First-principles data

Task: estimate the RPBE result for the (001) surface of Er2Pt9Ga3 (space group I4/mmm).
Answer: oxygen adsorption energy calculated with the RPBE functional 1.54 eV, energy of adsorption of CO (GGA-RPBE) -0.12 eV and RPBE-calculated ΔE_ads(O) − ΔE_ads(CO) 1.65 eV

Task: estimate the r2SCAN result for KGeTaO5 (space group P2_1/c, No. 14).
Answer: E_f -2.52 eV per atom

Q: What does r2SCAN give for α-zirconium (10-11) (space group P6_3/mmc, No. 194)?
A: The electron work function is 3.81 eV.
Measurements on Zr (hcp, P63/mmc) find a work function of 4.1 eV (298.15 K).

Q: What does HSE06 give for BaSrGaSbO6 (space group F-43m, No. 216)?
A: The calculated energy band gap is 2.64 eV.

Task: estimate the r²SCAN+rVV10 result for CdIn2SnN4 (space group I-4).
Answer: V/N 15.5 Å³ per atom

Q: What does r2SCAN give for Ba3Ni17Ga10 (space group P-3m1, No. 164)?
A: The E_f is -0.30 eV per atom.

Task: estimate the r²SCAN+U result for beta′-europium(III) molybdate.
Answer: G 27 GPa and Young's modulus 67 GPa

Task: estimate the r²SCAN+U result for Ti11RuO24 (space group C222, No. 21).
Answer: V/N 11.5 Å³ per atom

Q: What does the study of doping limits (r²SCAN+rVV10, against HSE06's band edges) give for ordered W0.5Mo0.5Se2 (space group Cmc2_1, No. 36)?
A: The E_F − E_V at the p-type doping limit is -1.38 eV and the n-type Fermi-level limit below E_C is -0.80 eV.

Task: estimate the r2SCAN result for Sc24Mg8B32F3 (space group P3m1).
Answer: Wulff shape flatness 3.14, percentage area of the main crystallographic form in the equilibrium habit 54 %, weighted surface energy γ̄ (Wulff shape) 1.07 J/m^2, formation energy of a 5 nm nanoparticle -0.737 eV per atom and particle sphericity from the Wulff construction 0.75

Task: estimate the r2SCAN result for CuIr2O6 (space group Cmmm, No. 65).
Answer: weighted surface energy γ̄ (Wulff shape) 1.05 J/m^2, percentage area of the main crystallographic form in the equilibrium habit 48 %, Wulff shape flatness 1.97, equilibrium crystal shape (ECS) elongation 1.16, particle sphericity from the Wulff construction 0.83 and formation energy of a 5 nm nanoparticle -0.711 eV per atom

Task: estimate the r2SCAN result for YPd3S4 (space group Pm-3n, No. 223).
Answer: E_f -1.05 eV per atom

Q: What does r2SCAN give for Pb2Y2O7 (space group Fd-3m, No. 227) (element: O)?
A: The formation energy of a surface O vacancy is 0.08 eV.

Task: estimate the r²SCAN+rVV10 result for a neutral Hg vacancy in Hg9Cd9Zn2Te4S16 (space group P-4) (Hg-rich).
Answer: defect formation enthalpy ΔH_f 0.96 eV

Task: estimate the r²SCAN+U result for CoZr4(AsO4)6 (space group Pc, No. 7) (remark: the magnetic order is undecided).
Answer: magnetic moment per atom 0.09 μ_B/atom

Q: What does r2SCAN give for IGZO (space group R3m, No. 160)?
A: The bulk modulus is 181 GPa.

Task: estimate the r2SCAN result for ZnAl2SiN4 (space group Cm, No. 8).
Answer: calculated E_g^dir 4.35 eV

Task: estimate the r2SCAN result for BaSiC3 (space group P6/mmm, No. 191).
Answer: G 55 GPa and Young's modulus 141 GPa

Q: What does HSE06 give for GeOsS (space group Pmn2_1, No. 31)?
A: The calculated energy band gap is 1.53 eV.

Task: estimate the HSE06 result for pyrope (Mg3Al2Si3O12).
Answer: calculated energy band gap 7.06 eV
Experiment gives it a band gap of 8.7 eV (pyrope, 300 K, normal-incidence specular reflectance).

Q: What does r2SCAN give for Ra3GaN3 (10-12) (space group P6_3/m, No. 176)?
A: The E_surf is 0.43 J/m^2.

Q: What does r2SCAN give for K4HgMo3O12 (space group C2/c)?
A: The density is 3.86 g cm⁻³, the energy relative to the most stable decomposition products is 21 meV atom⁻¹ and the E_coh is 4.80 eV per atom.

Q: What does r²SCANh give for dibarium titanate (space group Pnma, No. 62)?
A: The V/N is 15.3 Å³ per atom.
In the lab, Ba2TiO4 (P21/c) shows a volume of 17.65 Å³/atom (diffraction).

Q: What does r2SCAN give for ZrGa2Si (021) (space group Cmcm, No. 63)?
A: The E_surf is 1.11 J/m^2.